According to PET-OMat-S (machine-learned potential), cubic ReFe₂Si [#225] has an average volume per atom of 12 Å^3/atom. At the PBEsol level, monoclinic KCdFBrCl [#6] (Pm ordering, 43% unlike pairs) shows an average volume per atom of 27 Å^3/atom. At the r2SCAN level, orthorhombic Zr₂PtNiSi₄ [#36] (Cmc21 ordering, 100% unlike pairs) shows an average volume per atom of 16 Å^3/atom. According to PET-MAD-S 1.6 (machine-learned potential), orthorhombic Nb₄CN₃ [#65] has an average volume per atom of 11 Å^3/atom. At the r2SCAN level, rhombohedral Ti₃Si₄C₇ [#160] (pressure: 4.5 GPa) shows an average volume per atom of 11 Å^3/atom. Measurements on BaAgP (P63/mmc) find a volume of 25.76 Å³/atom (diffraction). At the LDA level, hexagonal BaAgP [#194] shows an average volume per atom of 24 Å^3/atom. At the HSE06 level, rhombohedral MgCdHg₂Se₄ [#160] (R3m ordering, 30% unlike pairs) shows an average volume per atom of 29 Å^3/atom. According to rev-vdW-DF2, hexagonal YPd₂Al₃ [#191] has an average volume per atom of 18 Å^3/atom. According to PET-OMat-S (machine-learned potential), TaCoSi [Pnma] has an average volume per atom of 13 Å^3/atom. At the r2SCAN level, rhombohedral TaMoNiAl₉ [#146] (pressure: 20 GPa) shows an average volume per atom of 13 Å^3/atom. According to r²SCAN+rVV10, rhombohedral Ni₂AsI [#160] (pressure: 1.5 GPa) has an average volume per atom of 19 Å^3/atom. According to r2SCAN, Ga2InAs3 [Cmc21] has an average volume per atom of 25 Å^3/atom. According to SevenNet-l3i5 (machine-learned potential), Rh5Mn [P-3m1] has an average volume per atom of 14 Å^3/atom. At the r2SCAN level, tetragonal KLaZrSnO₆ [#82] (under biaxial strain of -2% in the (110) plane) shows an average volume per atom of 13 Å^3/atom. According to PET-OMat-S (machine-learned potential), tetragonal Sc₅As₄S [#139] has an average volume per atom of 20 Å^3/atom. According to PBEsol, La4PtPS2 [P2/m] has an average volume per atom of 26 Å^3/atom.